Compound; Symmetry; System; Functional; V/N [A^3/atom]; experiment
RuCo2NiAl4; P4/mmm; -2.4% biaxial strain in the (100) plane; SevenNet-0 (machine-learned potential); 12.1; -
cubic CaSiO3 perovskite; Pm-3m; -0.75% biaxial strain in the (001) plane; DFT-r2SCAN; 9.1; unstrained CaSiO3 (P-1): volume = 13.36 Å³/atom (diffraction)
PbZn4S3Se2; C2/m; -; DFT-r2SCAN; 19.9; -
MnFe3B4; Pmm2; -; DFT-PBEsol; 7.8; -